Simulation summary

potassium octahydrotriborate [Cmcm] by r²SCAN => lattice constant b 7.941 Å, lattice constant c 8.027 Å; vs experiment: a = 7.426, b = 8.081, c = 8.196 Å (298 K, diffraction, on the paper's own axes)
tantalum phosphide [P21/m] by r²SCAN => lattice constant b 4.347 Å, mean distance to the nearest neighbour 2.502 Å
Pb4Sn3Se2Te5 [Cm], antimony-for-lead substitution (Sb(Pb)) (site 4 of 4), 1-in-12 replacement by r²SCAN => lattice constant b 4.452 Å, mean distance from the doped site to its 6 nearest neighbours 3.160 Å
LiAuS2 [C2/m] by HSE => lattice constant b 3.505 Å, lattice constant c 6.611 Å, density 5.737 g/cm³, mean distance to the nearest neighbour 2.397 Å, β of the conventional cell 118.8 °
Pb3Sn2HgTe6 [Pm], phosphorus-for-tellurium substitution (P(Te)) (next to 5 Pb and 1 Sn), 1-in-12 replacement by r²SCAN => lattice constant b 4.461 Å, mean distance from the doped site to its 6 nearest neighbours 2.999 Å, change in volume per atom -2.630 %
Hf2GaSi2 [C2/m] by r²SCAN (remark: doubtful) => lattice constant b 5.798 Å
Ca5In2 [C2/c], zinc-for-indium substitution (Zn(In)), 1-in-8 replacement by r²SCAN => lattice constant b 16.15 Å, lattice constant c 7.214 Å, mean distance from the doped site to its 10 nearest neighbours 3.429 Å, change in volume per atom -0.567 %
Be8PO7 [Cm], dopants far apart by r²SCAN (remark: doubtful) => lattice constant b 11.08 Å
Ag3F8 [P21/c] by GGA-PBEsol => lattice constant b 11.54 Å, lattice constant c 7.292 Å, β of the conventional cell 131.8 °; vs experiment: a = 5.047, b = 11.054 Å (synchrotron powder XRD, on the paper's own axes)
ZnSbI [C2/c], indium-for-zinc substitution (In(Zn)), 1-in-10 replacement by r2SCAN+D3(BJ) => lattice constant b 21.03 Å, mean distance from the doped site to its 4 nearest neighbours 2.865 Å, change in volume per atom 1.996 %
CdHgIn8Sb8Se2 [Cm] by GGA-PBEsol (remark: doubtful: the k-mesh, or the interpolation on it, may be too coarse) => lattice constant b 4.610 Å, lattice constant c 7.884 Å
K2Li4AsSb [Pmm2], barium-for-potassium substitution (Ba(K)) (site 2 of 2), 1-in-8 replacement by r²SCAN (remark: doubtful) => lattice constant b 6.677 Å, lattice constant c 6.641 Å
CuAgCl8 [C2] by r2SCAN+D3(BJ) (remark: doubtful: two programs disagree under rev-vdW-DF2) => lattice constant b 13.08 Å
TiN3Cl3 [P-1], iodine-for-chlorine substitution (I(Cl)) (site 2 of 3), 1-in-12 replacement by r2SCAN+D3(BJ) (remark: doubtful) => lattice constant b 6.683 Å, lattice constant c 7.716 Å
AgNCO [Cmcm] by r2SCAN+rVV10 => lattice constant b 10.99 Å, lattice constant c 5.843 Å; vs experiment: a = 3.88, b = 10.752, c = 5.804 Å (crystal structure redetermination, on the paper's own axes)
PdSiS3 [C2/m], iron-for-palladium substitution (Fe(Pd)), 1-in-6 replacement by r2SCAN+rVV10 => lattice constant b 3.397 Å